Simulation summary

- Cd4GeSiO8 in I-4: HSE03 computed smallest valence-to-conduction band gap at the same k-point 2.756 eV
- Ga2S2Te in I41md, +1.2% (001) biaxial strain: SevenNet-l3i5 (machine-learned potential) ΔE vs. the undeformed cell 1.221 meV atom⁻¹, avg. in-plane stress (+ = tension) 0.594 GPa
- Rb2GeS3 in C2/m, +4.5% (001) biaxial strain: DFT-PBEsol maximum first-shell bond length around germanium 2.306 Å, ε⊥ (normal to the (001) plane) -2.456 %
- ZnMnTe2 in P-3m1: PET-OMat-S (machine-learned potential) (remark: not the ground state) lowest optical phonon frequency at Γ (imaginary shown as negative) 60.55 cm^-1
- cubic CsPbCl3 in Pm-3m, +0.8% (111) biaxial strain: DFT-PBEsol ΔE vs. the undeformed cell 0.266 meV atom⁻¹, avg. in-plane stress (+ = tension) 0.183 GPa
- KPCO in R3m: DFT (LDA) computed smallest valence-to-conduction band gap at the same k-point 3.439 eV
- Heusler MnCo2Ga in Fm-3m: PET-OMat-S (machine-learned potential) volume per atom 11.5 Å^3/atom
- Au2ZnSiS4 in I-42m, external pressure of 4 GPa: DFT-PBEsol computed band gap 0.44 eV
- spinel ZnGa2O4 in Fd-3m: HSE03 computed band gap 4.12 eV
- RbLuAsI in R3m, at 4 GPa: DFT-PBE reciprocal of the direction-averaged inverse hole effective mass 0.745 m_e
- ordered In1.5Ga0.5O3 in R3: DFT (LDA) computed band gap 1.26 eV
- WO3 in Cmcm: DFT-r2SCAN E_form -2.31 eV per atom [measured: WO3 (P21/c): formation enthalpy -842.9 kJ/mol]
- CdSc2Te4 in I-4: PBE0 computed smallest valence-to-conduction band gap at the same k-point 3.299 eV
- half-Heusler TiCoSb in F-43m, external pressure of 2 GPa: GW (G0W0@PBE) computed smallest valence-to-conduction band gap at the same k-point 2.034 eV
- MoSiC2 in P3m1, external pressure of 12 GPa: DFT-r2SCAN density of states within about 0.2 eV of the Fermi energy 0.413 states/eV per atom
- Sr2MoO4 in I4/mmm, external pressure of 6 GPa: DFT-PBE volume per atom 13.9 Å^3/atom
- Ni3GaBi in P-6m2: r²SCAN+rVV10 density of states within about 0.2 eV of the Fermi energy 0.587 states/eV per atom
- ordered Mg0.5Zn0.5Se0.25Te0.75 in Pmm2, +1.8% shear, axes [001] and [010]: PET-MAD-S 1.6 (machine-learned potential) ΔE vs. the undeformed cell 0.795 meV atom⁻¹, stress in shear 0.464 GPa
- AgCuBr2 in R3m, ε = +2.25% along [0001], all other strain components zero: GFN1-xTB (tight binding) ΔE vs. the undeformed cell 2.820 meV atom⁻¹, applied uniaxial stress (σ > 0 for tension) 1.433 GPa
- WCu in P4/mmm: DFT-PBEsol density of states within about 0.2 eV of the Fermi energy 0.762 states/eV per atom, mean Fermi speed 5.113 10⁵ m/s
- Ga3As2Sb in I-4m2: PBE0 computed smallest valence-to-conduction band gap at the same k-point 1.480 eV
- Mo3WSe8 in Imm2: DFT-HSE06 computed smallest valence-to-conduction band gap at the same k-point 1.753 eV
- MgCl2 in Pnnm: DFT-r2SCAN volume per atom 21.5 Å^3/atom [measured: MgCl2 (P-3m1): volume 22.68 Å³/atom (diffraction)]
- gaspéite (NiCO3), +1.5% shear, axes [11-20] and [1-100]: DFT-PBEsol computed smallest valence-to-conduction band gap at the same k-point 1.466 eV
- CsO3Cl in Pmn21: DFT-PBE lattice parameter a 6.554 Å, b-axis lattice constant 4.709 Å, cell parameter along the c axis 6.900 Å, density ρ 3.374 g/cc, mean nearest-neighbour distance 1.869 Å, min. Cl–1NN distance 1.510 Å [measured: CsO3Cl (hexagonal, R3m): density 3.57 g/cm³ (298 K)]
- NaCoO2 in Pmmn: vdW-DF-cx largest on-site spin moment 1.557 μB
- InGa2Al3N6 in P3m1, -3% [0001] uniaxial strain: DFT-PBEsol reciprocal of the direction-averaged inverse hole effective mass 0.828 m_e, ΔE vs. the undeformed cell 10.14 meV atom⁻¹, applied uniaxial stress (σ > 0 for tension) -8.976 GPa
- ordered ZnS0.5Se0.5 in P-4m2, +1.5% (001) biaxial strain: GLLB-SC computed smallest valence-to-conduction band gap at the same k-point 2.573 eV
- monoclinic HfO2 in P21/c: RPBE (remark: doubtful: it includes the strain energy of another functional's geometry) ΔE (vs. Pca21 phase) -32.47 meV atom⁻¹
- ordered PbHf0.8Zr0.2O3 in Cmm2: DFT-PBE computed band gap 2.27 eV
- ordered Sr0.75Ca0.25Si2 in R32: DFT-r2SCAN volume per atom 22.9 Å^3/atom
- ordered TiAl0.5Ga0.5O3 in R3: vdW-DF-cx density of states within about 0.2 eV of the Fermi energy 0.515 states/eV per atom, spin polarization near EF 99.96 %, largest on-site spin moment 0.884 μB